When hcp aluminium in P6_3/mmc is calculated with PBE, the lowest optical phonon at the zone centre (negative if imaginary) is 134.7 cm⁻¹.

We ran PET-OMat-S (machine-learned potential) on HgMn5Se2Te4 in P3m1 and found that its formation energy is -0.15 eV per atom.

We ran SevenNet-l3i5 (machine-learned potential) on Cd2 Ge1 O6 Sn1 in R3 and found that its formation energy is -1.42 eV per atom.

We ran LDA on Zn4SnSiO8 in I-4 and found that its volume is 11.6 Å³ per atom.

We ran PET-OMAD-S+D3(BJ) (machine-learned potential) on Hf2 O8 Ti1 Zr1 in Pmm2 (under 4.5 GPa pressure) and found that its volume is 10.2 Å³ per atom.

We ran PET-OMat-S+D3(BJ) (machine-learned potential) on Hf1 S1 Se1 in P3m1 (remark: without LO-TO splitting) and found that its highest zone-center phonon is 305 cm⁻¹.

When ordered Ta0.5Nb0.5P in Imm2 (-1.6% (001) biaxial strain) is calculated with PBE (remark: without LO-TO splitting), the highest zone-center phonon is 396 cm⁻¹.

When ordered Sn0.5Si0.5O2 in Cmmm (+1% (010) biaxial strain) is calculated with rigid-ion Morse (force field), the lowest optical phonon at the zone centre (negative if imaginary) is -235.9 cm⁻¹.

When Cd3 Ga1 N1 in Pm-3m is calculated with LAK, the density of states within about 0.2 eV of the Fermi level is 0.541 states/eV per atom.

When bcc columbium (under 2 GPa pressure) is calculated with SCAN, the volume is 17.6 Å³ per atom. When Nb (Im-3m) at ambient pressure is measured, the volume is 18.56 Å³/atom (diffraction).

When silicon(IV) oxide in Fd-3m (-2.4% strain applied along the [111] axis) is calculated with PBEsol, the lowest optical phonon at the zone centre (negative if imaginary) is -121.6 cm⁻¹.

We ran PBE on La4 O10 Pd3 in I4/mmm (remark: doubtful: it includes the strain energy of another functional's geometry) and found that its formation energy is -1.93 eV per atom.

We ran MACE-MPA-0+D3(BJ) (machine-learned potential) on Br4 Cu1 Sc1 in C2/m and found that its volume is 26.2 Å³ per atom.

We ran PBEsol on Ge1 Pd3 Sn1 Zn3 in Pm and found that its shortest distance from Ge to its first shell of neighbours is 2.649 Å and its longest distance from Ge to its first shell of neighbours is 3.000 Å.

When As1 Be2 Li2 Sb1 in P-6m2 is calculated with PET-MAD-S 1.6 (machine-learned potential), the bulk modulus is 47 GPa.

When GaAlSb2 in R3m (+2% biaxial strain in the (0001) plane, other dimensions held) is calculated with PBEsol, the energy relative to the unstrained cell is 8.655 meV/atom and the mean in-plane stress, positive in tension is 2.338 GPa.

We ran PBE on IrPtGeSi in Pm and found that its density of states within about 0.2 eV of the Fermi level is 0.160 states/eV per atom.

We ran PBE on PbRuSe4 in Cmmm and found that its magnetic moment is 0.00 μB per atom.

When TiSnTe4 in P2/m (on the lattice of TiPtTe4) is calculated with PBE, the density of states within about 0.2 eV of the Fermi level is 0.520 states/eV per atom.

When GdScTe2 in R-3m (-1.6% uniaxial strain along [1-100]) is calculated with PBE, the mean Fermi velocity is 3.023 10⁵ m/s and the largest spin moment on one atom is 6.848 μB.

When gamma′-Fe4C is calculated with LDA, the density of states within about 0.2 eV of the Fermi level is 1.112 states/eV per atom, the spin polarisation near the Fermi level is -63.18 % and the largest spin moment on one atom is 2.890 μB.

When Mg1 O3 Zn2 in P-3m1 (under 12 GPa pressure) is calculated with GW (G0W0@PBE), the calculated smallest direct gap is 3.631 eV. Experimentally, Mg1 O3 Zn2 (alloy, P63mc) has a band gap of 3.99 eV (film, optical transmission).

When Mo1 Nb1 Pt4 Si6 in Pm (-0.5% strain applied along the [010] axis) is calculated with PBE, the volume is 15.2 Å³ per atom.

We ran PBE on NiAs-type MoN in P63/mmc and found that its density of states within about 0.2 eV of the Fermi level is 0.488 states/eV per atom and its mean Fermi velocity is 6.832 10⁵ m/s.